Computed values

With rev-vdW-DF2, we obtain for tricarbonyl(1,3-cyclohexadiene)ruthenium adsorbed on bare W(110) (coverage 0.88 per nm², intact) (remark: the same calculation in r2SCAN+rVV10 missed its lab check; at best metastable, as a reacted form is lower in r2SCAN+rVV10) an adsorption energy (negative if bound) of -5.12 eV.
With r2SCAN meta-GGA, we obtain for the N_O defect in a-Ga-Zn-O (Ga/Zn = 1/5) (remark: a learned potential made the glass; not checked against measurements, and a related check on crystals missed) a standard deviation over sites of the reaction energy of filling the O vacancy (from ½N2, charge 0 when empty and -1 when filled, Fermi level at the conduction band minimum) of 0.45 eV and a standard deviation over sites of the reaction energy of filling the O vacancy (from ½N2, charge +2 when empty and -1 when filled, Fermi level at the conduction band minimum) of 0.80 eV.
With r2SCAN on r2SCAN+rVV10 geometries, we obtain for a surface N atom (bonded to 2 H and Si, and to Hf of the adsorbate; donating an H bond to N; 0.1 Å above the adsorbate-free surface's top heavy atom; one of 2 alike) beside the adsorbed product of the step N-H* + N-Hf(NH2)3* → (N)2Hf(NH2)2* + NH3 (earlier: HfCl4 binds at N-H and loses Cl as HCl, then NH3 replaces the grafted group's Cl with NH2, releasing HCl (three times)) on (0001) face of beta-Si3N4 bearing 6.0 NH2 and 6.0 NH species per square nanometre (coverage 0.67 per nm²) (remark: the product may have lower forms) a Bader charge of N (ground state) of -1.61 e, a Bader charge of N (with the core hole, counting its charge) of -1.42 e and a range of the initial-state N 1s shifts over the like atoms (highest less lowest) of 0.26 eV.
With r2SCAN+rVV10//rev-vdW-DF2, we obtain for F–H bond scission of HF* to F* + H* over the Si termination of Mo3Si(110) (remark: the same calculation in rev-vdW-DF2 missed its lab check) an activation barrier from the adsorbed reactant of 0.40 eV and an energy of the transition state relative to the gas-phase reactant of 0.09 eV.
Calculations on LiNbO3 (space group R3c, No. 161) (LiNbO3-type structure, in hydrostatic tension) with r2SCAN meta-GGA yield a stiffness of the softest long-wavelength acoustic wave (at 4% mean linear strain) of -1.1 GPa.
With r2SCAN+rVV10, we obtain for a free-standing (111) film of 5 cation layers cut from cubic (fluorite, Fm-3m) CeO2 (with 1 NH3 taken up on each face per 51 Å² cell) (remark: not checked against measurements) a spacing between cation layers 1 and 2 (counted from the surface, mean of both faces) of 3.119 Å and a spacing between cation layers 2 and 3 (counted from the surface, mean of both faces) of 3.136 Å.
With ωB97X-D3(BJ), we obtain for gaseous AlH(OEt)⁻ (singlet, anion of: ethoxohydridoaluminium) a Hirshfeld charge on the Al atom of -0.26 e, a Hirshfeld charge on the lone H on the central Al of -0.27 e and a Hirshfeld charge on the ethoxo ligand of -0.47 e.
Calculations on a layer of atomic H on the Rh(111) surface (10.6 H atoms/nm²) with RPBE on rescaled rev-vdW-DF2 geometries (remark: the same calculation in rev-vdW-DF2 missed its lab check on pure metals) yield a mean adsorption energy per H atom (H taken from gaseous ½ H2, negative if exothermic) of -0.36 eV.
Calculations on the gas-phase reaction Nb(NtBu)(NEt2)3 + HF → Nb(NtBu)F(NEt2)2 + HNEt2 with ωB97M-V//PBE0-D3(BJ) (remark: not checked against measurements; the reactants first form a complex; the barrier from the reactants' complex may be much higher) yield an activation enthalpy at 298 K (one step, from separated reactants) of -38.8 kJ/mol, a Gibbs energy of activation at 298 K and 1 bar (one step, from separated reactants) of 8 kJ/mol, a Gibbs energy of activation at 500 K and 1 bar (one step, from separated reactants) of 40 kJ/mol and a Gibbs energy of activation at 700 K and 1 bar (one step, from separated reactants) of 72 kJ/mol.
Calculations on the aqueous [CdCl2(H2O)4] complex (octahedral, singlet) with ωB97M-V/SMD//B3LYP-D4 with no outer waters yield a lowest Wiberg bond order from Cd to Cl of 0.23, a highest Wiberg bond order from Cd to Cl of 0.24 and a Wiberg bond order from Cd to water of 0.07.
With harmonic transition-state theory on r2SCAN+rVV10//rev-vdW-DF2, we obtain for CCHCHCHCCHC* → CHCCHCHCHC* + C* on Ir(111) (remark: the same calculation in rev-vdW-DF2 missed its lab check on barriers) a log10 of the forward rate constant in s⁻¹ (200 °C) of -7.0, a log10 of the forward rate constant in s⁻¹ (300 °C) of -3.3, a log10 of the forward rate constant in s⁻¹ (400 °C) of -0.7 and a log10 of the backward rate constant in s⁻¹ (300 °C, per site at unit coverages) of -3.1.
With r2SCAN meta-GGA, we obtain for H interstitial in amorphous In-Ga-Zn-O (In:Ga:Zn = 10:1:1) (charge -1, as a hydroxyl whose O is bonded to In at 2.17 Å, Ga at 2.28 Å, In at 2.35 Å, with the next O 1.93 Å from H) (remark: a learned potential made the glass; this method's wavenumbers just missed their lab check) a harmonic O-H stretch wavenumber of 3471 cm-1, a O-H bond length of 0.979 Å and a Bader charge of H of 0.58 e.
Calculations on the F⁻-assisted hydrolysis of the Si–Si bond in the silicon cluster model Si(OH)3-SiH3 in aqueous solution (3 further explicit waters, etchant at 1 mol/L, associative path) with r2SCAN-D4/SMD//B3LYP-D4 (remark: this method missed its lab check) yield a Gibbs energy of the product complex relative to the separated reactants (25 °C) of -106.5 kJ/mol.
Calculations on the gas-phase dissociative ionization e⁻ + SiCl3(NMe2) → SiCl2(NMe2) + Cl⁺ + 2 e⁻ with PBE0-D3(BJ)//ωB97X-D3(BJ) (remark: not checked against measurements) yield a thermochemical threshold energy at 0 K of 17.58 eV.
Calculations on a polar o-phase (Pca21) Hf0.5Zr0.5O2 (011) film with 8 layers of metal ions and vacuum on both sides (polar axis c, Hf and Zr in alternate planes, with 4 H2O taken up on each face per 37 Å² cell) with PBEsol on r2SCAN+rVV10 geometries (remark: the same calculation in r2SCAN+rVV10 missed its lab check; includes the effect of the field from its faces' net charge; rough, as the bare film leaves this phase) yield an energy change from the bare film (per H2O taken up, negative if favorable) of -0.996 eV.
Calculations on bcc molybdenum with its (110) face coated by a thin layer of melt-quenched Al2O3 (layer of 49 atoms per nm², mean of 2 samples, 112 Å² surface cell) with r2SCAN + Boltzmann transport (remark: this method missed its lab check; a learned potential made the layer) yield a diffuseness 1 - p of electron scattering (share of drift momentum lost, 0 if specular) of 0.641, an added resistivity times thickness per surface of a thick film (averaged over current directions) of 6.75 μΩ cm nm, an added resistivity times thickness per surface of a thick film (current along [001]) of 7.61 μΩ cm nm and an added resistivity times thickness per surface of a thick film (current along [1-10]) of 5.89 μΩ cm nm.
Calculations on electron-impact dissociative attachment of C2H gas forming CH and C⁻ (parent molecule: ethynyl radical) with r2SCAN-D4//ωB97X-D3(BJ) (remark: not checked against measurements) yield a thermochemical threshold energy at 0 K of 6.30 eV.
Calculations on an adlayer of atomic N on Si-terminated hexagonal MoSi2(10-11) (1.07 nm² cell) with rev-vdW-DF2 (remark: the surface itself rearranges; a forced packing, past saturation) yield a work function (15.0 per nm²) of 5.48 eV and a mean Bader charge per adsorbate (15.0 per nm²) of -2.02 e.
With LAK, we obtain for L21 Ni2TaAl (remark: not checked against measurements; the lattice has imaginary phonons at 295 K in one or more functionals) a product ρλ of resistivity and mean free path (constant mean free path) of 12.1 ×10⁻¹⁶ Ω m².
With rev-vdW-DF2, we obtain for an ordered monolayer of the phosphonic acid C18H39O3P (R-PO(OH)2 → RPO3* + H2, R = octadecyl) on pristine Mo(110) (4.09 molecules per nm², 2 per cell) (remark: this kind of calculation missed its lab check; such tilts were far too large) a mean tilt of the tails from the surface normal of 44 degrees.
With HSE06 on r2SCAN+rVV10 geometries, we obtain for the perovskite compound SrSnO3 (stress-free, space group Pnma) (remark: not checked against measurements) a calculated band gap of 3.63 eV.
With HSE06 hybrid DFT, we obtain for polar orthorhombic (Pca21) ZrO2 with Ta on 12.5% of the cation sites and N on 6.25% of the anion sites (stress-free, one quasi-random Zr28Ta4O60N4 cell, single domain, axis 1 the long one and 3 along the polarization as counted from fluorite) (remark: not checked against measurements) an elastic constant C44 of 90 GPa, an elastic constant C55 of 84 GPa and an elastic constant C66 of 122 GPa.
With r2SCAN+rVV10//rev-vdW-DF2, we obtain for BHOCH(CH2N(CH3)2)(CH3)* → dmap* + BH* on Ni(111) (dmap: 1-dimethylamino-2-propoxide) (remark: not checked against measurements) a reaction energy (each species adsorbed separately) of 0.34 eV.
With rev-vdW-DF2, we obtain for Ti(CH3)2Cp2 adsorbed on Si-terminated C49-TiSi2(021) (axes a < c < b) a zero-point energy change on adsorption of 0.03 eV, a net Bader charge on the adsorbate of -0.31 e, a work function change on adsorption (one adsorbate per 1.9 nm²) of -1.10 eV and a highest harmonic wavenumber of the adsorbate of 3166 cm-1.
With one-shot HSE06 on r2SCAN+rVV10 orbitals and geometries, we obtain for a freestanding HfO2 membrane with (001) faces and 8 cation layers, derived from the tetragonal P42/nmc polymorph (indexed on a 3.6 × 3.6 × 5.2 Å cell, in-plane lattice relaxed, with areas as cut, bare) (remark: not checked against measurements; the film left that phase as it relaxed, and what it became depends on the search; the k-mesh can miss a band edge) an ionisation energy (mean of both faces) of 9.23 eV, an electron affinity (mean of both faces) of 3.29 eV and a calculated band gap (counting any surface states) of 5.94 eV.
Calculations on CH2CCH adsorbed on Si-terminated CoSi2(111) with r2SCAN+rVV10//rev-vdW-DF2 (remark: the same calculation in rev-vdW-DF2 missed its lab check) yield a formation energy (against CH4(g) and H2(g)) of 3.70 eV.
With RPBE//rev-vdW-DF2, we obtain for *SiCl2I → *SiCl2 + *I on the Co/Si-terminated CoSi(100) facet (remark: the top lies below the separated reactants or products) an activation barrier from the adsorbed reactant of 0.08 eV.
With PBE0-D3(BJ)//ωB97X-D3(BJ), we obtain for the dissociative attachment of a free electron to SiF2(NiPr2) (gas phase, products SiF(NiPr2)⁻ and F) (remark: not checked against measurements) a thermochemical threshold energy at 0 K of 4.61 eV.
In the lab, Pt3Bi2Se2 (I213) shows a = 8.493 Å (powder X-ray diffraction). Calculations on Pt3Bi2Se2 (space group I213, No. 199) with r2SCAN meta-GGA yield a lattice constant a of 8.608 Å.
Calculations on interstitial O in amorphous In-Ga-Zn oxide (In:Ga:Zn = 1:2:1) (at a site where it rests at charge 0 as a peroxide ion, with O bonded to Ga at 1.93 Å, Zn at 2.11 Å, and O bonded to Ga at 1.93 Å, In at 2.23 Å, Fermi level at the conduction band minimum, against ½O2) with HISS (remark: a learned potential made the glass; not checked against measurements, and a related check on crystals missed; a single hole may be bound too weakly; one site in one model) yield a formation energy (charge -1) of -0.19 eV.
Calculations on C on B's site in free-standing monolayer h-BN with HSE06 hybrid DFT (remark: a lower bound, as the guest's own compounds aren't counted; not checked against measurements) yield a formation energy when neutral (B-rich, with C from graphite) of 4.44 eV and a formation energy when neutral (N-rich, with C from graphite) of 1.77 eV.
With LAK on r2SCAN geometries, we obtain for an O atom (bonded to 1 In, 2 Ga and 1 Zn; 2.65 Å from the defect) at an O vacancy (charge 0; the missing O was bonded to 3 In and 1 Zn; nearest metals Zn at 1.6 Å, In at 2.0 Å, In at 2.3 Å, In at 2.5 Å and Zn at 3.0 Å) in amorphous InGaZnO4 (remark: such values missed their lab check; a learned potential made the glass; the sign means little, as η is near 1) a quadrupole coupling C_Q of ¹⁷O of -0.97 MHz.